[GGA-PBE] NbV3O8 in Cmmm, +6.75% shear strain between [001] and [100]: density of states within about 0.4 eV of the Fermi energy = 0.453 states/eV per atom, electron spin polarization in an energy window around E_F = 92.34 %, largest atomic spin magnetic moment = 1.363 μB, strain energy E_s = 16.35 meV per atom, shearing stress = 7.314 GPa
[PBE+D3(BJ)] trigonal ordered TiSe1.5Te0.5 in No. 164, at the lattice parameters of Hf2Se3Te (remark: doubtful): density of states within about 0.4 eV of the Fermi energy = 0.419 states/eV per atom
[GGA-PBEsol] tetragonal WMoNbO9 in No. 99: density of states within about 0.4 eV of the Fermi energy = 0.327 states/eV per atom
[GFN1-xTB (tight binding)] orthorhombic NbW2MoS8 in No. 25, biaxial ε_∥ = +2%, (010) plane: density of states within about 0.4 eV of the Fermi energy = 0.313 states/eV per atom, strain energy E_s = 8.356 meV per atom, mean in-plane normal stress in the tension-positive convention = 3.583 GPa
[GGA-PBEsol] Ta6Cr7 in R-3m, on the lattice of W6Cr7: density of states within about 0.4 eV of the Fermi energy = 0.874 states/eV per atom
[BLYP] hexagonal Ti4CP2 in No. 189: density of states within about 0.4 eV of the Fermi energy = 0.688 states/eV per atom
[GGA-PBE] orthorhombic AlB5P6 in No. 38, at a pressure of 3 GPa: density of states within about 0.4 eV of the Fermi energy = 0.092 states/eV per atom
[GGA-PBEsol] SnCSe4 in C2, at 7.5 GPa: density of states within about 0.4 eV of the Fermi energy = 0.398 states/eV per atom
[AM05] hexagonal MnB2 in No. 191, +3% biaxial (0001) strain at constant perpendicular cell length: density of states within about 0.4 eV of the Fermi energy = 0.265 states/eV per atom, largest atomic spin magnetic moment = 2.280 μB, strain energy E_s = 29.14 meV per atom, mean in-plane normal stress in the tension-positive convention = 20.08 GPa [expt.: unstrained MnB2 (P6/mmm): ordered moment 2.6 μB (for Mn, by neutron diffraction)]
[LDA] hexagonal Zr12MnCoTe4 in No. 189, biaxial ε_∥ = +3%, (0001) plane: density of states within about 0.4 eV of the Fermi energy = 0.776 states/eV per atom, strain energy E_s = 25.38 meV per atom, mean in-plane normal stress in the tension-positive convention = 6.655 GPa
[r²SCAN] cubic AgO2 in No. 227, at the lattice parameters of CuO2 (remark: doubtful): density of states within about 0.4 eV of the Fermi energy = 1.019 states/eV per atom
[r²SCAN] Ru3IrO8 in Cmmm, +1% biaxial strain in the (010) plane: density of states within about 0.4 eV of the Fermi energy = 0.495 states/eV per atom, strain energy E_s = 4.190 meV per atom, mean in-plane normal stress in the tension-positive convention = 6.678 GPa